| compound | space group | system | method | remark | result | observed |
|---|---|---|---|---|---|---|
| InScN2 | R-3m | - | PBEsol | - | C33 357.7 GPa; C44 86.11 GPa; Voigt-Reuss-Hill Poisson ratio ν_VRH 0.261; longitudinal sound velocity vl (polycrystalline) 7.225 km s⁻¹; speed of sound (shear waves, polycrystal) 4.111 km s⁻¹; elastic-constant Debye temperature TD 594.4 K | - |
| InTe2 | P-3m1 | - | r2SCAN | - | DOS within ~0.2 eV of EF 0.550 states/eV per atom | - |
| HfZr4CN4 | R3m | -3% biaxial strain in the (0001) plane | PET-MAD-S 1.6 (machine-learned potential) | - | mean atomic volume 11.8 Å³/atom | - |
| Nb3TaN4 | Pmm2 | - | MACE-MPA-0+D3(BJ) (machine-learned potential) | without LO-TO splitting | highest-frequency Γ mode without LO–TO splitting 546 cm⁻¹ | - |
| VMnLiF6 | P42nm | - | HSE06 | - | largest local magnetic moment (spin contribution) 4.634 μ_B | - |
| nickel monoxide (NiO) | R-3m | -1% uniaxial strain along [11-20] | PET-OMat-S (machine-learned potential) | - | mean atomic volume 9.4 Å³/atom | unstrained NiO (Fm-3m): volume = 9.11 Å³/atom (diffraction) |
| InGaSe2Te | R3m | - | r²SCAN+D3(BJ) | - | theoretical density 6.149 g/cm^3; ⟨dNN⟩ 2.703 Å; unit cell dimension a 3.943 Å; c lattice constant 28.29 Å; mean distance between the indium site and the 6 closest atoms 2.785 Å | - |
| ZrHfCr2N4 | Cmmm | - | PBE | - | mean atomic volume 10.8 Å³/atom | - |
| Co3RuSi4 | R3 | - | PBE | - | DOS within ~0.2 eV of EF 0.562 states/eV per atom; spin polarization near the Fermi level -48.98 %; largest local magnetic moment (spin contribution) 0.292 μ_B | - |
| NbTaO5 | Pmn21 | - | PBEsol | - | calculated bandgap energy 1.85 eV | - |
| 27R-SiC | R3m | -0.8% uniaxial strain along [11-20] | PET-MAD-S 1.6 (machine-learned potential) | - | E(ε) − E(0) 0.893 meV atom⁻¹; σ_uniaxial (tensile > 0) -3.466 GPa | - |
| InNi2LiF8 | I422 | - | MACE-MPA-0 (machine-learned potential) | - | lowest optical phonon frequency at Γ (imaginary shown as negative) -113.4 cm⁻¹ | - |
| indium niobate (InNbO4) | Cmmm | on the lattice of BiNbO4 | PBE | - | direction-averaged hole mass mh (harmonic mean) 2.384 mₑ | - |
| rock-salt InN | Fm-3m | - | r2SCAN | - | Voigt-Reuss-Hill Poisson ratio ν_VRH 0.253; longitudinal sound velocity vl (polycrystalline) 6.266 km s⁻¹; speed of sound (shear waves, polycrystal) 3.601 km s⁻¹; elastic-constant Debye temperature TD 511.6 K | InN (P63mc): Debye temperature = 660 K (calorimetric, fit over narrow temperature range, heat capacity Debye fit) |
| Cd2OSe | R-3m | - | PBEsol | - | ΔEf -0.62 eV/atom | - |
| GaInSSe | - | sheet | r²SCAN+D4 | doubtful | conduction band minimum below the vacuum level 4.26 eV | - |
| hexagonal close-packed magnesium metal | - | +2% biaxial strain in the (0001) plane | PBEsol | - | unit cell dimension a 3.252 Å; c lattice constant 5.058 Å; theoretical density 1.742 g/cm^3; ⟨dNN⟩ 3.150 Å; distance from magnesium to the closest atom in its first coordination shell 3.150 Å; longest Mg–neighbour distance in the first coordination sphere 3.252 Å | unstrained Mg (HCP, P63/mmc): density = 1.74 g/cm³ (298 K); unstrained Mg (hcp, P63/mmc): a = 3.209, c = 5.211 Å |
| GST124 (GeSb2Te4) | R-3m | +1% biaxial strain in the (10-10) plane | PBE | - | mean atomic volume 31.1 Å³/atom | - |
| Ge3Si | P-4m2 | -1% biaxial strain in the (100) plane | LDA | without LO-TO splitting | highest-frequency Γ mode without LO–TO splitting 410 cm⁻¹ | - |
| CdSnSSe | R3m | on the lattice of PbSnSSe | PBE | - | calculated bandgap energy 0.44 eV | - |
| spinel CdY2S4 | - | +3% biaxial strain in the (001) plane, other dimensions held | GLLB-SC | - | calculated direct gap Eg,dir 2.532 eV | - |
| Ca2SiO4 | P-3m1 | - | r2SCAN | - | energy per atom referenced to the Pnma structure 128.1 meV atom⁻¹ | - |
| Mg2SnGeO6 | R3 | - | rigid-ion Morse (force field) | without LO-TO splitting | highest-frequency Γ mode without LO–TO splitting 805 cm⁻¹ | - |
| Ga3PAsSb | Imm2 | +1% biaxial strain in the (001) plane, other dimensions held | HSE06@PBE | - | calculated bandgap energy 0.90 eV | - |
| BC8 carbon | - | - | SCC-DFTB (tight binding) | - | mean atomic volume 5.6 Å³/atom | C (Fd-3m): volume = 5.67 Å³/atom (323 K, diffraction) |
| In2CuAgSe4 | I-4 | - | PBEsol | - | ΔEf -0.39 eV/atom | - |
| tetragonal strontium stannate | - | - | rigid-ion Morse (force field) | - | energy per atom referenced to the Imma structure 0.13 meV atom⁻¹ | - |
| Ta6CN2 | P-31m | P-31m order with 33% unlike pairs | AM05 | - | calculated bandgap energy 0.00 eV | - |
| GaInSb2 | Pmmn | at 2 GPa | PBEsol | - | theoretical density 7.215 g/cm^3; ⟨dNN⟩ 2.857 Å; distance from indium to the closest atom in its first coordination shell 2.891 Å; longest In–neighbour distance in the first coordination sphere 3.091 Å; ΔV/V0 -17.64 % | - |
| Sn3SSe5 | P3m1 | -1.5% uniaxial strain along [0001] | PBE | - | CBM effective mass 0.26 mₑ | - |
| Ge8SSe7 | Pm | - | PBEsol | - | calculated direct gap Eg,dir 0.648 eV | - |
| ZrCu | Cm | +1% biaxial strain in the (001) plane, other dimensions held | r2SCAN | - | ⟨dNN⟩ 2.650 Å; distance from zirconium to the closest atom in its first coordination shell 2.672 Å; longest Zr–neighbour distance in the first coordination sphere 3.372 Å | - |